ZB InP by PBE+D3(BJ) => V/N 25.8 Å³ per atom; vs measured: volume 25.03 Å³/atom (diffraction)
Ni4GeSi3 (space group Pm), at 4 GPa by GFN1-xTB (tight binding) (remark: doubtful: it relaxed to a cell whose proportions differ from the given one's by over 8%) => V/N 13.3 Å³ per atom
Mg₂Pb (space group #225), at p = 8 GPa by GGA-PBE => V/N 23.6 Å³ per atom; vs measured: Mg2Pb (Fm-3m) at ambient pressure: volume 26.62 Å³/atom (diffraction)
Sn₃Si₄C₅Ge₂ (space group #8) by PET-OMat-S (machine-learned potential) => V/N 15.7 Å³ per atom